With r²SCAN, we obtain for AlMn4V3 (Pmmm, No. 47) an imaginary part of the interband dielectric function at 0.5 eV of 41, an imaginary part of the interband dielectric function at 0.75 eV of 25, an imaginary part of the interband dielectric function at 1 eV of 18, an imaginary part of the interband dielectric function at 1.25 eV of 19, an imaginary part of the interband dielectric function at 1.5 eV of 21 and an imaginary part of the interband dielectric function at 2 eV of 22.
With r²SCAN, we obtain for In6Au4K (P-6m2, No. 187) a mean atomic volume of 23.3 Å^3/atom. In experiments on it, the volume is 22.70 Å³/atom (293 K, diffraction).
With r²SCAN, we obtain for CaCu2Ge2 (P4/nmm) an imaginary part of the interband dielectric function at 0.5 eV of 52, an imaginary part of the interband dielectric function at 0.75 eV of 33, an imaginary part of the interband dielectric function at 1 eV of 19, an imaginary part of the interband dielectric function at 1.25 eV of 26, an imaginary part of the interband dielectric function at 1.5 eV of 17 and an imaginary part of the interband dielectric function at 2 eV of 7.0.
Calculations on Ba2As2O5 (P2_1/c, No. 14) with r²SCAN yield a me* of 1.10 m_e.